DFT results

compound & symmetry & case & method & remark & result & lab value \\
\hline
Sn3 Zr5 & No. 193 & - & DFT-HSE06 & - & volume 22.6 Å³/atom & - \\
Fe3Si & Fm-3m & - & HSE06+D3 & in the listed cell's axes, as a mean over any domains of the calculated R-3m structure & elastic constant C11 195 GPa; elastic constant C12 114 GPa; elastic constant C13 114 GPa; elastic constant C33 195 GPa; elastic constant C44 155 GPa; elastic constant C66 155 GPa & C11 232 GPa (single crystal, 293 K, ultrasonic), C12 156 GPa (single crystal, 293 K, ultrasonic), C44 135.55 GPa (DO3) \\
F4 Li1 Lu1 & No. 88 & - & revPBE & - & elastic constant C33 138 GPa; elastic constant C44 34.4 GPa; elastic constant C66 23.4 GPa & - \\
kesterite CZGeS & - & - & HSEsol & - & lattice constant a 5.284 Å; lattice constant c 10.456 Å & a = 5.342, c = 10.51 Å (X-ray diffraction) \\
Cl1 O3 Rb1 & No. 160 & - & DFT (LDA) & - & formation energy -1.07 eV/atom & formation enthalpy -392.5 kJ/mol (298 K) \\
gamma-CuI & - & - & DFT-PBEsol & - & bulk modulus 49 GPa & bulk modulus 35.5 GPa \\
In6S7 & P21/m & - & AM05 & - & volume 22.9 Å³/atom & volume 22.86 Å³/atom (diffraction) \\
orthorhombic BaBr$_2$ & No. 62 & - & DFT-HSE06 & - & calculated least direct gap 5.54 eV & - \\
Al1 Zr3 & No. 221 & - & DFT-PBEsol & - & bulk modulus 107 GPa & - \\
merenskyite (PdTe$_2$) & - & - & revTPSS & - & lattice constant a 4.048 Å; lattice constant c 5.134 Å & a = 4.037, c = 5.13 Å (X-ray diffraction) \\
Cl1 Fe1 O1 & No. 59 & - & B3LYP & it relaxed far from the starting structure & calculated least direct gap 3.26 eV & - \\
Ca1 O4 W1 & No. 88 & - & DFT-r2SCAN & - & longitudinal speed of sound 4.71 km/s; transverse speed of sound 2.50 km/s; Debye temperature 351 K & longitudinal speed of sound 4.553 km/s (tetragonal, 295 K, Hill average of single-crystal elastic constants), transverse speed of sound 2.466 km/s (tetragonal, 293 K, Hill average of single-crystal elastic constants), Debye temperature 348.1 K (tetragonal, 295 K, from elastic constants, Hill average of measured adiabatic single-crystal elastic constants) \\
full-Heusler Ru$_2$VSi & - & - & B3LYP & - & spin moment of V 1.04 μB & - \\
Ba3 Ni1 O9 Ta2 & No. 164 & - & RPBE & in its own antiferromagnetic order & net magnetic moment 0.00 μB/atom & - \\
matlockite-type SrClF & P4/nmm & - & rev-vdW-DF2 & - & elastic constant C33 76.2 GPa; elastic constant C44 28.6 GPa; elastic constant C66 31.5 GPa & C33 76.8 GPa (ultrasonic and Brillouin scattering), C44 28.7 GPa (ultrasonic and Brillouin scattering), C66 31.5 GPa (ultrasonic and Brillouin scattering) \\
zinc-blende InP & F-43m & on the r2SCAN+rVV10 structure & HISS & - & calculated least direct gap 1.80 eV & band gap 1.34 eV (zinc blende, 300 K) \\
tetragonal CsAuBr3 perovskite & - & - & DFT-HSE06 & - & calculated band gap 1.48 eV & band gap 1.6 eV (optical measurement) \\
wurtz-stannite AgCd$_2$GaS$_4$ & - & - & DFT-PBEsol & - & formation energy -0.57 eV/atom & - \\
orthorhombic PdSe$_2$ & No. 61 & - & r2SCANh & - & lattice constant a 5.730 Å; lattice constant b 5.876 Å; lattice constant c 8.293 Å & a = 5.741, b = 5.866, c = 7.691 Å (powder, on the paper's own axes) \\
F4 O1 W1 & No. 2 & - & revPBE & it relaxed far from the starting structure & lattice constant a 6.659 Å; lattice constant b 10.290 Å; lattice constant c 10.481 Å; cell angle α 108.78 degrees; cell angle β 90.75 degrees; cell angle γ 90.06 degrees & - \\
trigonal SbI$_3$ & - & - & DFT (LDA) & - & volume 38.0 Å³/atom & volume 42.20 Å³/atom (diffraction) \\
L21 Ni$_2$NbAl & - & - & revPBE+D3 & - & net magnetic moment 0.00 μB/atom & - \\
inverse Heusler Fe$_2$CoSi & No. 216 & - & DFT-PBE & - & spin moment of Fe 2.64 μB; spin moment of Co 1.06 μB & - \\
Mg2 Pb1 & No. 225 & - & DFT-r2SCAN & - & formation energy -0.17 eV/atom & formation enthalpy -52.72 kJ/mol \\
rock-salt BaS & - & - & DFT-r2SCAN & - & elastic constant C33 98.5 GPa; elastic constant C44 19.1 GPa; elastic constant C66 19.1 GPa & - \\
rock-salt LiCl & - & at the r2SCAN geometry & G0W0@PBE & - & calculated band gap 9.11 eV & band gap 9.4 eV (rock salt, mostly low-temperature values) \\
Cu6 Sn5 & No. 15 & - & BEEF-vdW & - & lattice constant a 11.257 Å; lattice constant b 7.449 Å; lattice constant c 10.066 Å; cell angle β 98.73 degrees & a = 11.022, b = 7.282, c = 9.827 Å (on the paper's own axes) \\
tetragonal CeC$_2$ & - & - & DFT-PBE & - & net magnetic moment 0.00 μB/atom & - \\
SrSn2Se4 & Fdd2 & - & DFT-r2SCAN & it relaxed far from the starting structure & cohesive energy 3.58 eV per atom & - \\
Ce1 Cu2 Si2 & No. 139 & - & optB88-vdW & - & bulk modulus 110 GPa & bulk modulus 112 GPa (powder, synchrotron X-ray equation of state in a diamond-anvil cell) \\
tetradymite-type Sb2Te2Se & R-3m & - & DFT-r2SCAN & - & calculated band gap 0.38 eV & band gap 0.34 eV (296 K, optical transmission) \\
marcasite-type RuSb$_2$ & - & - & OFR2 & - & longitudinal speed of sound 5.24 km/s; transverse speed of sound 3.10 km/s; Debye temperature 366 K & Debye temperature 359 K (single crystal, calorimetric, specific heat) \\